With DFT-PBEsol, we obtain for ordered Ga2Se2Te0.5S0.5 (Pmm2) ((2+2) SL) a mean atomic volume of 27.8 Å³ per atom. Calculations on ordered Ta0.5Nb0.5As0.5P0.5 (Pm) ((2+2) SL) with DFT-r2SCAN yield a mean atomic volume of 16.7 Å³ per atom. With DFT-PBEsol, we obtain for NbRu3 (P6_3/mmc) a mean atomic volume of 14.3 Å³ per atom. Calculations on ordered Hf0.5Ti0.5PdNiAl (P-4m2) ((1+1) SL) with DFT (LDA) yield a mean atomic volume of 13.9 Å³ per atom. Calculations on 1T-tantalum disulfide (P-3m1) with rVV10 yield a mean atomic volume of 19.9 Å³ per atom. In experiments on TaS2 (Fmm2), the volume is 35.06 Å³/atom (diffraction). With PET-OMat-S (machine-learned potential), we obtain for Ag2CuNi (Cmm2) ((2+2) SL) a mean atomic volume of 14.5 Å³ per atom. Calculations on InSn (P-6m2) ((3+3) SL) with DFT-HSE06 yield a mean atomic volume of 26.8 Å³ per atom. Calculations on Sc2NiPd (P4/mmm) ((4+4) SL) with SevenNet-l3i5 (machine-learned potential) yield a mean atomic volume of 17.1 Å³ per atom. Calculations on LaYScGaC (Pmmm) ((1+1) SL) with PET-OMAD-S (machine-learned potential) yield a mean atomic volume of 22.3 Å³ per atom. With DFT-PBEsol, we obtain for Ti2In (Cmcm) a mean atomic volume of 17.8 Å³ per atom. With optPBE-vdW, we obtain for BaHOCl (P63mc) a mean atomic volume of 22.3 Å³ per atom. With DFT-r2SCAN, we obtain for MoCo3Ni4 (I4/mmm) a mean atomic volume of 11.2 Å³ per atom.